ordered Mg0.5Zn0.5Cl2 (space group Cmmm, No. 65) by r²SCAN => harmonic average of the effective mass of holes over crystal directions 1.573 m0
ordered CuIn0.5Ga0.5O2 (space group P-3m1, No. 164), pressurized to 9 GPa by PW91 => electron effective mass 0.48 m0
M'-type YTaO4, starting from the P2/c structure by PBEsol => shortest Ta–X distance (X any atom) 1.875 Å
Ir3Al (space group Pm-3m, No. 221) by r²SCAN (remark: without LO-TO splitting) => top zone-centre optical mode 260 cm-1
hexagonal Na3Sb, under biaxial strain of +2.4% in the (11-20) plane by PBEsol (remark: without LO-TO splitting) => top zone-centre optical mode 193 cm-1
AgAl (space group P-6m2), +2.4% biaxial strain in the (0001) plane by PET-MAD-S 1.6 (machine-learned potential) => volume 17 A^3/atom; vs measured: unstrained AgAl (R-3m): volume = 17.18 Å³/atom (diffraction)
KScTi2O6 (space group Amm2, No. 38) by LAK => harmonic average of the effective mass of holes over crystal directions 1.697 m0
CaFe2HfO6 (space group R32), at 6 GPa by SevenNet-0 (machine-learned potential) => volume 11 A^3/atom
NaMnF4 (space group P21/c, No. 14), under biaxial strain of +2% in the (001) plane by PBE => magnetization M 0.7 μ_B/atom
Ir3PdGeSi3 (space group Pm, No. 6) by PBE => calculated E_g 0.0 eV
PbY2Ta2O9 (space group I4/mmm, No. 139), pressurized to 4 GPa by PBEsol => harmonic average of the effective mass of holes over crystal directions 0.884 m0
Sr3Cr2Ge4O14 (space group P1, No. 1) by r²SCAN => maximum site-projected spin moment 2.750 Bohr magnetons
gamma-InSe by PBE+D3(BJ) => volume 29 A^3/atom
ordered LiTa0.5Nb0.5O3 (space group R3, No. 146), +3% [0001] uniaxial strain, lateral dimensions fixed by PBE => harmonic average of the effective mass of holes over crystal directions 1.820 m0, E(ε) − E(0) 6.362 meV per atom, tension-positive uniaxial stress 6.582 GPa
ordered Cd0.5Zn0.5O (space group R3m, No. 160) by AM05 => volume 14 A^3/atom
Ag8S (space group Immm, No. 71), Immm starting geometry by r²SCAN => unit-cell edge length a 6.007 Å, b-axis length 7.360 Å, lattice constant c 7.882 Å, mass density 8.530 g/cm^3, average nearest-neighbour interatomic distance 2.555 Å, shortest Ag–X distance (X any atom) 2.384 Å